DFT results

* Ca4LaYSe6 in C2/m: N12 calculated band-gap energy 0.00 eV
* InSe (indium monoselenide) in #12, -4.5% uniaxial strain along [001]: rVV10 (remark: doubtful: it relaxed to a cell whose proportions differ from the given one's by over 8%) calculated band-gap energy 0.33 eV; vs expt.: unstrained InSe (phase not stated): band gap = 1.2 eV (approximate)
* ordered InP0.2As0.8 in #119: TPSSh calculated band-gap energy 0.33 eV
* MgHg2Zn3Te6 in P3m1, -3.6% uniaxial strain along [0001], other dimensions held: PBEsol calculated band-gap energy 0.47 eV
* ordered Hg0.5Zn0.5Se in #115: LDA calculated band-gap energy 0.00 eV
* Ti3In2Al in #123: HSEsol calculated band-gap energy 0.00 eV
* AgTaCl6 in R-3, at 0.5 GPa: HSE06 calculated band-gap energy 3.27 eV
* PbSbO2Br in Cmcm: rSCAN calculated band-gap energy 2.31 eV; vs expt.: PbSbO2Br (alloy, I4/mmm): band gap = 2.67 eV (UV/Vis diffuse reflectance)
* FrBiBr6 in #148: r2SCAN calculated band-gap energy 0.38 eV
* Pb4ZnS5 in #79, on the lattice of Pb4CdS5: DD-PBE0 calculated band-gap energy 1.66 eV
* ordered Sn0.2Ge0.1Si0.7 in #160: vdW-DF2 calculated band-gap energy 0.21 eV
* Zn2Al7 in P-31m: AM05 calculated band-gap energy 0.00 eV
* TaVPt6 in Cmmm, +0.8% biaxial strain in the (001) plane: PBEsol+DMFT calculated band-gap energy 0.00 eV
* Mg4Zn2S3Se3 in P3m1: CAM-B3LYP calculated band-gap energy 5.96 eV
* Zr6PdIn in #200: HSE06 calculated band-gap energy 0.00 eV
* SrNiSi3 in Fmm2: HSE06 calculated band-gap energy 0.00 eV